First-principles data

Ge1 Nb1 Sc1 [P4/nmm, tetragonal]
functional: DFT (r2SCAN)
energy of formation: -0.72 eV per atom

CdIn2SiAs4 [I-42m]
functional: HSE06+D3
energy of formation: -0.21 eV per atom

rock-salt LiBr [Fm-3m, cubic]
functional: r2SCAN+rVV10
energy of formation: -1.74 eV per atom
expt.: formation enthalpy = -87.1 kcal/mol (298 K, relative to gaseous bromine)

Na1 Nb3 O6 [Immm, orthorhombic]
functional: hybrid DFT (HSE06)
energy of formation: -2.56 eV per atom

Te4 Zr1 [P4/mcc, tetragonal]
functional: r2SCAN+rVV10
energy of formation: -0.66 eV per atom

Cu2CdSiSe2S2 [Pmn21]
functional: hybrid DFT (HSE06)
energy of formation: -0.58 eV per atom

Hg1 Pd4 Te3 [Imm2, orthorhombic]
functional: DFT (r2SCAN)
energy of formation: -0.33 eV per atom

Ge2 Hg1 Mg1 P4 [I-4, tetragonal]
functional: r2SCANh
energy of formation: -0.22 eV per atom

YSI [Pmmn]
functional: rev-vdW-DF2
energy of formation: -1.88 eV per atom

Al2 Li1 Pd1 [Fm-3m, cubic]
functional: DFT (r2SCAN)
energy of formation: -0.64 eV per atom

orthorhombic SrSnO3 [Pnma]
functional: hybrid DFT (HSE06)
energy of formation: -2.27 eV per atom

α-VIr [Cmmm, orthorhombic]
functional: DFT (r2SCAN)
energy of formation: -0.61 eV per atom

Ni1 O5 Te2 [Pnma, orthorhombic]
functional: r2SCANh
energy of formation: -1.17 eV per atom

Gd1 Te2 [Immm, orthorhombic]
functional: DFT (r2SCAN)
energy of formation: -1.37 eV per atom

Rh7Pt2 [C2/m]
functional: rev-vdW-DF2
energy of formation: -0.02 eV per atom

Cu5 Ge1 P1 [P4/mmm, tetragonal]
functional: DFT (r2SCAN)
energy of formation: -0.02 eV per atom

Cu1 Gd4 Li1 O8 [Cmmm, orthorhombic]
functional: DFT (r2SCAN)
energy of formation: -3.01 eV per atom

O20 Sn7 Ti3 [Cmmm, orthorhombic]
functional: DFT (r2SCAN)
energy of formation: -2.29 eV per atom

LaHgPb [P63/mmc]
functional: DFT (r2SCAN)
energy of formation: -0.68 eV per atom

CdSbP [P3m1]
functional: optB86b-vdW
energy of formation: 0.10 eV per atom

Hf1 S1 Se2 [P21/m, monoclinic]
functional: DFT (r2SCAN)
energy of formation: -1.25 eV per atom

Zn2SnSiSb4 [I-4]
functional: DFT (r2SCAN)
energy of formation: -0.06 eV per atom

Ni4 O8 Sr1 [C2/m, monoclinic]
functional: r2SCAN+U
energy of formation: -1.24 eV per atom

Nb2 O7 Zr1 [Pa-3, cubic]
functional: hybrid DFT (HSE06)
energy of formation: -2.97 eV per atom

Ag2 Al1 Ga1 O4 [P-3m1, trigonal]
functional: DFT (r2SCAN)
energy of formation: -1.79 eV per atom

Li1 Ni6 Si4 [P-6m2, hexagonal]
functional: DFT (r2SCAN)
energy of formation: -0.49 eV per atom

La5 O12 Os2 [C2/m, monoclinic]
functional: hybrid DFT (HSE06)
energy of formation: -2.72 eV per atom

Li4SrCa2Si2N6 [C2/m]
functional: DFT (r2SCAN)
energy of formation: -1.14 eV per atom

F4 Mo1 Tl1 [C2/c, monoclinic]
functional: r2SCAN+U
energy of formation: -2.55 eV per atom

MnCo3Ga2 [Cmmm]
functional: DFT (r2SCAN)
energy of formation: -0.20 eV per atom

tetragonal BaMoO4
functional: hybrid DFT (HSE06)
energy of formation: -2.58 eV per atom
expt.: formation enthalpy = -373.8 kcal/mol (298 K)

L12 YAl3
functional: DFT (r2SCAN)
energy of formation: -0.44 eV per atom
expt.: YAl3 (P63/mmc): formation enthalpy = -185.6 kJ/mol, or -0.4809 eV/atom (Calvet calorimetry)